According to r²SCAN+rVV10, SrSc2B2O7 (R32) (on the lattice of BaSc2B2O7) has a mean electron effective mass of 0.62 electron masses. At the DFT (PBE) level, CuAlCr4S8 (F-43m) shows a lattice constant a of 9.962 Å, a density of 3.729 g/cm³, a mean distance to the nearest neighbour of 2.320 Å, a shortest distance from Al to its first shell of neighbours of 2.294 Å and a longest distance from Al to its first shell of neighbours of 2.294 Å. Experimentally, it has a = 9.903 Å (cubic breathing pyrochlore (A-site ordered spinel), 25 K, powder XRD). According to HSE06@PBE, MgCdZnO3 (No. 8) (under biaxial strain of +3% in the (001) plane) has a calculated band gap of 2.23 eV. According to PET-OMat-S (machine-learned potential), ordered Hf0.25Zr0.5Ti0.25O2 (No. 121) has a volume of 11.2 Å³ per atom. At the PET-OMAD-S (machine-learned potential) level, Rb2MoO4 (No. 227) shows a volume of 19.3 Å³ per atom. Measurements on Rb2MoO4 (C2/m) find a volume of 20.24 Å³/atom (diffraction). At the SCAN level, FeCo6Pt (P4/mmm) shows a density of states within about 0.2 eV of the Fermi level of 0.735 states/eV per atom, a spin polarisation near the Fermi level of -60.24 % and a largest spin moment on one atom of 2.806 μB. At the DFT (PBEsol) level, HgBe3S2Se2 (No. 25) shows a bulk modulus of 78 GPa. According to PET-OMat-S (machine-learned potential), ordered Hf0.5Zr0.5O2 (No. 88) (+1.2% [001] uniaxial strain) has a volume of 11.5 Å³ per atom. According to DFT (PBEsol), YbMg2Sb2 (No. 164) (+1.5% (0001) biaxial strain, out-of-plane dimension fixed) has a lowest optical phonon at the zone centre (negative if imaginary) of 77.09 cm⁻¹. According to r2SCAN meta-GGA, NaBiO2 (No. 11) (remark: doubtful: it includes the strain energy of another functional's geometry) has an energy relative to the P4mm structure of -30.38 meV/atom. According to PET-MAD-S 1.6 (machine-learned potential), a nanosheet of GeBi2Te4 has a mean in-plane Young's modulus of the sheet of 68.82 N/m. According to vdW-DF, Sn3SiS4Se4 (P-3m1) has a calculated smallest direct gap of 0.335 eV.